DFT results

SevenNet-l3i5+D3(BJ) (machine-learned potential) predicts that InGaSe2 (P63mc) has a volume of 27.0 Å³/atom.

PBEsol gives a Hf_Ti center in Ti2PbC MAX phase (1 out of 16) a density of states within about 0.4 eV of the Fermi level of 0.529 states/eV per atom.

rev-vdW-DF2 gives a sheet of PtSnMoSe6 (R3) (2 layers) (remark: doubtful: the cells may differ in a second way, such as a distortion that only some of them made, so their differences needn't come from the stated change) an ionization potential of 5.65 eV.

PBE gives the (11-20) surface of trigonal Al-W-Ru compound AlWRu (P3m1, no. 156) (7.1 Å slab) a work function of 4.22 eV.

PBE predicts that a V_Ir^0 center in rutile-type iridium dioxide (O-rich limit, 24-atom supercell) (remark: doubtful) has a formation energy of 0.40 eV.

rev-vdW-DF2 predicts that a sheet of Pb2Sn2Se5S has a formation energy of -0.32 eV/atom.

RPBE gives an isolated sheet of GeBiSbTe4 (remark: doubtful) an ionization potential of 4.43 eV.

optB88-vdW gives an isolated sheet of rhombohedral BiSbTe3 (R-3m, no. 166) (2 ML) an ionization potential of 5.11 eV.

PBE gives Si5C3 (P-43m) a volume of 12.8 Å³/atom.

PBEsol gives monoclinic K4Na2Al2As3P (Cm, no. 8) a hole mass (harmonic mean over directions) of 2.260 m_e.

LDA predicts that a neutral Ag interstitial in KMo2AgC2 (P-6m2) (24-atom cell, from the pure elements) (remark: doubtful: it includes the strain energy of another functional's geometry) has a formation energy of 0.93 eV.

PBE gives 3C-silicon carbide a volume of 10.5 Å³/atom. When it is measured, the volume is 10.35 Å³/atom (diffraction).

r2SCAN gives the (110) surface of body-centered cubic vanadium (6.3 Å slab) a surface energy of 2.68 J/m2. As measured, V (bcc, Im-3m) has a mean surface energy of 2.5 J/m².

PBE gives Ba3NBi (P63/mmc) a lattice constant a of 7.765 Å, a lattice constant c of 6.800 Å, a density of 5.938 g/cm³, a mean distance to the nearest neighbour of 2.952 Å and a shortest distance between two atoms of 2.719 Å. In experiments on it, a = 7.611, c = 6.679 Å (2H, BaNiO3 type).

PBE gives a B_Si center (site 1 of 3) in rhombohedral Ge5Si3 (R3m, no. 160) (1 out of 12) (remark: doubtful: it includes the strain energy of another functional's geometry) a substitution energy of 1.00 eV.

HSEsol gives monoclinic Sb2SSeTe (P21/m, no. 11) a theoretical smallest direct gap of 0.446 eV.

PBEsol predicts that the (11-20) surface of Sn3SeTe2 (P-3m1) (8.9 Å film) has an ionization potential of 4.52 eV.

r2SCAN predicts that a sheet of Al2In3GaSe6 has a mean distance to the nearest neighbour of 2.500 Å, a height between the outermost atoms of 5.155 Å, a lattice constant a of 3.876 Å, a lattice constant b of 20.24 Å, a mean distance from In to its 4 nearest neighbours of 2.663 Å and a mean distance from Al to its 4 nearest neighbours of 2.493 Å.

B3LYP gives a Ge_As center (site 1 of 5) in trigonal Ga5AlAs5Sb (P3m1, no. 156) (20% Ge doping) (remark: doubtful) a net spin moment of the cell of 0.250 μB and a largest spin moment on one atom of 0.071 μB.

r²SCAN+D4 gives the (100) surface of tetragonal indium gallium antimonide In2GaSb3 (I-4m2, no. 119) (9.0 Å slab) an electron affinity of 3.98 eV.

MACE-MPA-0 (machine-learned potential) gives trigonal chromium molybdenum nitride CrMoN2 (P3m1, no. 156) an elastic constant C44 of 158.4 GPa and a Poisson's ratio (Hill average) of 0.297.

r2SCAN gives the (010) surface of monoclinic NaOH (P21/m) (15.2 Å film) a surface energy of 0.51 J/m2.

PBE0@PBE gives the (11-20) surface of trigonal Mg2Zn2S3Se (P3m1, no. 156) (3.9 Å slab) an electron affinity of 2.71 eV.

PBEsol predicts that the (010) surface of rhombohedral tantalum niobium carbide TaNbC2 (R-3m, no. 166) (6.3 Å slab) has a surface energy of 3.54 J/m2.